First-principles data

At the r²SCAN level, wolframite-type indium vanadate ((100) biaxial strain, ε = +2%) shows a volume of 11 Å³ per atom. When unstrained InVO4 (Cmcm) is measured, the volume is 13.53 Å³/atom (diffraction).

According to MACE-MPA-0 (machine-learned potential), LiInSi (F-43m) has a longitudinal speed of sound in a polycrystal of 4.649 km/s, a transverse speed of sound in a polycrystal of 2.583 km/s and an elastic Debye temperature of 313.6 K.

At the r²SCAN level, Ni3Au2Ga2 (C2/m) (on the lattice of Pd3Au2Ga2) shows a bulk modulus of 64 GPa.

According to PET-MAD-S 1.6 (machine-learned potential), tetragonal CdBeSe₂ (I-42d) has a lowest optical phonon at the zone centre (negative if imaginary) of 62.68 cm⁻¹.